DFT results

| crystal | symmetry | case | functional | remark | calculated widest gap in the density of states around EF [eV] | calculated electronic gap between occupied and empty levels [eV] | measured |
|---|---|---|---|---|---|---|---|
| tetrarooseveltite (BiAsO₄) | - | neutral vacancy on the O sublattice, 24 atoms/cell | DFT-PBEsol | - | 2.648 | 2.648 | - |
| delafossite RhCuO₂ | R3̄m | Pd-for-Rh substitution, Pd doping level: 25% | DFT-PBE | doubtful: the moment doesn't fit the electron count, so bands are partly filled on this k-mesh | 0.218 | 0.000 | RhCuO2 (R-3m): optical gap 1.9 eV (roughly, at an unstated temperature, by diffuse reflectance, on a powder) |
| Sn2S3Se | Imm2 | - | HSEsol | - | 1.453 | 1.453 | - |
| ordered Cd₀.₅Zn₀.₅Se | R3m | neutral Cd-on-Zn antisite defect, biaxially strained by +2% in the (0001) plane ({111} in cubic notation), cell of 28 atoms | PBE0@PBE | - | 2.485 | 2.485 | undoped Cd0.5Zn0.5Se (alloy, F-43m): band gap 2.1 eV (experimental value quoted from Adachi's 2009 compilation) |
| ZnCd₂MgO₄ | P3m1 | - | hybrid DFT (HSE06) | - | 1.504 | 1.504 | - |
| ordered GaSe₀.₇₅S₀.₂₅ | P3m1 | Si-for-Ga substitution (site 3 of 4), Si doping level: 25% | PBE0 | - | 0.550 | 0.000 | - |
| ZrO₂ | Ccce | N-for-O substitution, doped with 25% nitrogen and biaxially strained by -3.6% in the (110) plane | PBE0 | - | 3.532 | 0.000 | undoped ZrO2 (P21/c): band gap 5.5 eV |
| GaBP₂ | R3m | - | PBEsol+D3 | doubtful | 0.411 | 0.411 | - |
| SnSi₅C₆ | P3m1 | neutral vacancy on the Si sublattice (site 1 of 5), 36 atoms/cell | vdW-DF | doubtful: the moment doesn't fit the electron count, so bands are partly filled on this k-mesh | 0.451 | 0.000 | - |
| AgLi₂Cl₃ | Immm | neutral Cl self-interstitial, 30 atoms/cell | DFT-PBEsol | - | 2.771 | 0.000 | - |
| α-cristobalite SiO₂ | - | Sb-for-Si substitution, Sb doping level: 25% | DFT (r2SCAN) | - | 3.160 | 0.931 | undoped SiO2 (quartz, P3121): band gap 9.0 eV (approximate) |
| wurtzite ZnO | P63mc | S substituting for O, 1 in 18 | PBEsol+D3 | - | 0.817 | 0.817 | undoped ZnO (wurtzite, P63mc): band gap 3.37 eV |